{"formula": "Zr5Cd4SnB8", "sg": "R3m", "xc": "GGA-PBEsol", "calculated band-gap energy [eV]": 0.00}
{"formula": "cubic BeRh2O4", "sg": "Fd-3m", "xc": "HSE06 hybrid DFT", "calculated band-gap energy [eV]": 3.11}
{"formula": "trigonal CsLa2SbS2", "sg": "P-3m1", "xc": "r2SCAN+rVV10", "calculated band-gap energy [eV]": 0.81}
{"formula": "rhombohedral diindium triselenide", "sg": "R3m", "xc": "HSE06 with spin-orbit coupling", "calculated band-gap energy [eV]": 1.29, "measured": "band gap = 1.42 eV (alpha, 3R rhombohedral, single crystal, UV-vis absorption)"}
{"formula": "monoclinic Zn2PtO4", "sg": "P2/c", "xc": "HSE06 hybrid DFT", "calculated band-gap energy [eV]": 2.95}
{"formula": "GeTe2", "sg": "P-3m1", "xc": "HSE06 hybrid DFT", "calculated band-gap energy [eV]": 0.00, "measured": "GeTe2 (phase not stated): optical gap = 0.84 eV (film, annealed at 60 °C, partly crystallised, Tauc plot)"}
{"formula": "monoclinic NaSc2HfTaN5", "sg": "Cm", "xc": "r2SCAN meta-GGA", "calculated band-gap energy [eV]": 0.00}
{"formula": "monoclinic Mg13TeS12", "sg": "C2/m", "xc": "an optimally tuned hybrid with spin-orbit coupling", "calculated band-gap energy [eV]": 2.27}
{"formula": "Ba2Si3O8", "sg": "P21/c", "xc": "HSE06 hybrid DFT", "calculated band-gap energy [eV]": 6.23}
{"formula": "trigonal Pd4In3Ga", "sg": "P31", "xc": "r2SCAN meta-GGA", "calculated band-gap energy [eV]": 0.00}
{"formula": "monoclinic KS9", "sg": "C2", "xc": "r2SCAN+rVV10", "calculated band-gap energy [eV]": 1.71}
{"formula": "ZnZr(PO4)2", "sg": "I-4m2", "xc": "HSE06 hybrid DFT", "calculated band-gap energy [eV]": 6.17}
{"formula": "trigonal Mg5Ga6SnSe9S6", "sg": "P31m", "xc": "HSE06+D3", "calculated band-gap energy [eV]": 0.60}
{"formula": "triclinic PbTi8Ge15O48", "sg": "P1", "xc": "HSE06 hybrid DFT", "calculated band-gap energy [eV]": 4.36}
{"formula": "orthorhombic Mg2CdBeS4", "sg": "Pmn21", "xc": "HSE06 hybrid DFT", "calculated band-gap energy [eV]": 3.97}
{"formula": "orthorhombic BiCu2SbS4", "sg": "Pmn21", "xc": "HSE06 hybrid DFT", "calculated band-gap energy [eV]": 1.46}